Computed values

B3LYP predicts that α-CaB4O7 has a formation energy per atom of -2.85 eV/atom. In experiments on CaB4O7 (P21/c), the formation enthalpy is -798.8 kcal/mol (single crystal, 298 K).
PET-OMATPES (a learned potential that was trained on r2SCAN), at its own relaxed structure and not DFT's gives α-MnMoO4 a volume per atom of 14.0 Å^3/atom. When it is measured, the volume is 14.23 Å³/atom (diffraction).
optB88-vdW predicts that SmAlO3 [Pnma] has a lattice parameter a of 5.327 Å, a cell length b of 7.514 Å and a c-axis lattice parameter of 5.311 Å. In experiments on SmAlO3 (Pnma), a = 5.29, b = 7.474, c = 5.291 Å (diffraction, on the paper's own axes).
revPBE predicts that Heusler Mn2VAl [Fm-3m] has a site-resolved spin magnetic moment of Mn of 1.46 μ_B and a site-resolved spin magnetic moment of V of 0.85 μ_B. Measurements on it find an ordered moment of 1.5 μB (L21, for Mn, 298 K, neutron powder diffraction) and an ordered moment of 0.9 μB (for V, by neutron diffraction).